Calculated properties

Pt₂B [P6₃/mmc] / LAK / unit-cell parameter a 2.977 Å / unit cell dimension c 10.426 Å
zircon-type LuPO4 [I41/amd] / optB88-vdW / E_form -3.19 eV per atom; vs measured: formation enthalpy = -1956 kJ/mol (powder, 298.15 K, oxide-melt solution calorimetry)
Na₂CdGe₂S₆ [Cc] / BEEF-vdW / unit-cell parameter a 7.433 Å / lattice parameter b 12.821 Å / unit cell dimension c 11.833 Å / unit-cell angle β 98.28 °
YNiSi₃ [Cmmm] / r²SCAN / volume 16.2 A^3/atom; vs measured: YNiSi3 (Amm2): volume = 16.59 Å³/atom (diffraction)
cerussite (PbCO3) [Pnma], on the r2SCAN structure / RPA / E_form -1.48 eV per atom; vs measured: formation enthalpy = -700 kJ/mol (cerussite, 298 K)
DyFeO₃ orthoferrite / r2SCAN+D4 / volume 11.1 A^3/atom; vs measured: volume = 11.31 Å³/atom (293 K, diffraction)
Mn₅Si₃O₁₂ garnet / B3LYP / net magnetization 1.15 μB per atom
diamond-cubic Ge [Fd-3m] / revTPSS / transverse optical phonon frequency at the Γ point 292 1/cm / wavenumber of the LO mode at the zone centre 292 1/cm; vs measured: zone-centre TO phonon = 301 cm⁻¹ (300 K), zone-centre LO phonon = 37.3 meV
layered LiCoO2 [R-3m] / RPBE / highest zone-center phonon frequency with LO-TO splitting 597 1/cm
B2 MgAg [Pm-3m] / MS2 / volume 17.8 A^3/atom; vs measured: volume = 16.85 Å³/atom (diffraction)
bixbyite indium(III) oxide / LDA / shear modulus (isotropic average) 63.6 GPa / polycrystalline Young's modulus E 170 GPa / orientation-averaged Poisson's ratio 0.337 / stiffness matrix element C11 257 GPa / stiffness matrix element C12 133 GPa / stiffness matrix element C13 133 GPa; vs measured: In2O3 (phase not stated): Young's modulus = 160.03 GPa (film, 298 K, crystallised by plasma bombardment at -800 V bias, on glass, 30 nm indentation depth, nanoindentation)
sodium chloride / vdW-DF3-opt2 / unit-cell parameter a 5.592 Å; vs measured: a = 5.643 Å
γ-copper iodide, structure relaxed with r2SCAN+rVV10 / HSE06 / calculated Eg 2.66 eV; vs measured: band gap = 3.1 eV (approximate value)
γ-CsPbI3 [Pnma], on the r2SCAN+rVV10 structure / G0W0@HSE06 / calculated Eg 3.10 eV
spessartine (Mn₃Al₂Si₃O₁₂) / vdW-DF3-opt2 / E_form -2.58 eV per atom; vs measured: formation enthalpy = -5686.9 kJ/mol (spessartine, 298 K)
stannite CZTSe / LAK / E_form -0.50 eV per atom; vs measured: Cu2ZnSnSe4 (I-4): formation enthalpy = -391.91 kJ/mol (298 K, calorimetry from elements)